Computed values

vdW-DF-cx run on YCuTe2 (P2/m), Ag substituting for Cu, 25% Ag finished: calculated max. energy gap near EF = 0.394 eV, calculated energy separation between the highest filled and lowest empty states = 0.394 eV; vs experiment: undoped YCuTe2 (low-temperature trigonal, P-3m1): band gap 0.6 eV (ceramic)
hybrid DFT (HSE06) run on V2MoAu (P4/mmm), (110) surface, 6.6 Å film finished: calculated energy gap = 0.00 eV
optB88-vdW run on Ti3W3Al2C4 (P3m1) finished: mean density of states in a window of roughly ±0.4 eV centred on EF = 0.464 states/eV per atom
DFT (PBEsol) run on Nb-Mo compound Nb₂Mo₃ (P4/mmm) finished: mean density of states in a window of roughly ±0.4 eV centred on EF = 0.605 states/eV per atom
DFT (PBEsol) run on Y₅Ge₂O₁₂ (C2/m), yttrium-site zirconium (Zr_{Y}) (site 2 of 3), substituted fraction x = 1/10 finished: mean density of states in a window of roughly ±0.4 eV centred on EF = 0.571 states/eV per atom
TASK run on LiCdBO3 (P-6), Sb substituting for Cd, 1 in 6 finished: calculated max. energy gap near EF = 2.227 eV, calculated energy separation between the highest filled and lowest empty states = 0.000 eV
DFT (r2SCAN) run on Zr-Pt-Ga compound ZrPtGa (P6̄2c), zirconium-site yttrium (Y_{Zr}), substituted fraction x = 1/12 finished: mean density of states in a window of roughly ±0.4 eV centred on EF = 0.356 states/eV per atom
EV93 run on Ba-Ca-Zn-Ga compound BaCa₂Zn₂Ga₂ (R3̄m), neutral oxygen interstitial defect (Oᵢ), cell size N_atoms = 28 (remark: doubtful: the average over energy may be far from the value at the Fermi level itself, and can even change the other way) finished: mean density of states in a window of roughly ±0.4 eV centred on EF = 0.510 states/eV per atom
HLE17 run on orthorhombic BeSiN2 (Pna21), (010) surface, 5.7 Å film finished: ionisation energy = 7.91 eV
DFT (PBEsol) run on BaCoF6 (R-3m), (11-20) surface, 3.6 Å film finished: magnetic moment per atom = 0.12 μ_B/atom
DFT (r2SCAN) run on NiAs-type AlAs (P63/mmc), Mg substituting for Al, 1 in 18 finished: lattice parameter along the a axis = 3.764 Å, length of lattice vector c = 5.934 Å, mean dopant-site bond length (CN = 6) = 2.678 Å, relative change in mean atomic volume = 0.640 %
hybrid DFT (HSE06) run on Ir-Cu-Al compound IrCu₃Al₆ (P3m1) (remark: doubtful: it includes the strain energy of another functional's geometry) finished: enthalpy of formation = -0.46 eV atom⁻¹
DFT (PBEsol) run on Co-Pt compound Co₇Pt₆ (R3̄m) finished: mean density of states in a window of roughly ±0.4 eV centred on EF = 1.202 states/eV per atom, spin polarization around the Fermi energy = -71.92 %, Hill shear modulus = 69.82 GPa, E_Hill = 191.8 GPa, single-crystal elastic constant C11 = 361.8 GPa, single-crystal elastic constant C12 = 215.0 GPa
MACE-MPA-0 (machine-learned potential) run on Ir-Co-Ga compound IrCo₂Ga (F4̄3m) finished: enthalpy of formation = -0.11 eV atom⁻¹
r2SCAN+SOC run on chalcopyrite ZnSiSb₂, antimony-site selenium (Se_{Sb}), substituted fraction x = 1/32 (remark: doubtful: it includes the strain energy of another functional's geometry) finished: substitution energy = 0.25 eV
DFT-LDA run on AgSn5 (Fmmm), neutral Ag vacancy, 24-atom cell, Ag-rich (remark: doubtful: it includes the strain energy of another functional's geometry) finished: formation energy E_f = 0.21 eV